| formula | space group | system | method | remark | calculated bandgap energy [eV] | experiment |
|---|---|---|---|---|---|---|
| monoclinic Mg1 O4 Zn3 | Cm, no. 8 | +2.4% biaxial strain in the (100) plane | DFT (PBEsol) | - | 1.26 | Mg1 O4 Zn3 (alloy, P63mc): band gap = 3.83 eV (film, optical absorption) |
| monoclinic Mo1 S4 W1 | Pm, no. 6 | - | HSE06@PBE | - | 1.32 | Mo1 S4 W1 (alloy, P63/mmc): band gap = 1.4 eV (photoluminescence at ambient conditions) |
| orthorhombic B5 In1 N6 | Amm2, no. 38 | - | HSE06@PBE | - | 2.01 | - |
| rhombohedral C1 Nb1 Si1 Ta1 | R3m, no. 160 | at 2.5 GPa | DFT-LDA | - | 0.00 | - |
| Fe2IrNi3B6 | Amm2 | - | DFT-LDA | - | 0.00 | - |
| Bi5 Sb1 Se1 Te8 | - | two-dimensional structure, -1% biaxial strain in its plane | HSE06@PBE | - | 1.26 | - |
| 2H-copper gallium oxide | P63/mmc, no. 194 | - | DFT (PBE) | - | 0.99 | CuGaO2 (delafossite): optical gap = 3.6 eV (direct absorption edge) |
| monoclinic As3 Cl3 Cs4 | Cm, no. 8 | -2% biaxial strain in the (001) plane | HSE06@PBE | - | 1.03 | - |
| In3GaP4 | P-43m | -1.2% biaxial strain in the (111) plane | HSE06@PBE | - | 1.40 | In0.75Ga0.25P (P63mc): band gap = 1.6 eV (nanostructure, 10 K, photoluminescence assigned to band-to-band emission) |
| zinc-blende InP | F-43m | - | GW (G0W0 from PBE) | - | 1.03 | band gap = 1.35 eV (sphalerite, at Γ) |
| KClF4 | I4/mcm | on the lattice of KBrF4 | HSE06@PBE | - | 5.46 | - |
| TiO2 | Fd-3m | - | GW (G0W0 from PBE) | - | 5.63 | TiO2 (anatase, I41/amd): band gap = 3.2 eV |
| orthorhombic Al1 In1 N2 | Pmn21, no. 31 | at 1.5 GPa | HSE03 | - | 1.89 | Al0.5In0.5N (alloy, wurtzite, P63mc): optical gap = 2.56 eV (film, sputtered on sapphire, degenerate n-type 10^20-10^21 cm-3, Burstein-Moss shifted) |
| orthorhombic Ge1 Si1 Sn2 Te8 | Pmmm, no. 47 | - | TPSS | - | 0.00 | - |
| B1 indium nitride | - | - | DFT (PBEsol) | doubtful: so small a gap may close between the k-points | 0.03 | InN (phase not stated): band gap = 0.7 eV (298 K, low doping, approximate) |
| CdHgZn3S5 | R3m | +1.6% biaxial strain in the (0001) plane, other dimensions held | DFT (PBEsol) | - | 0.68 | - |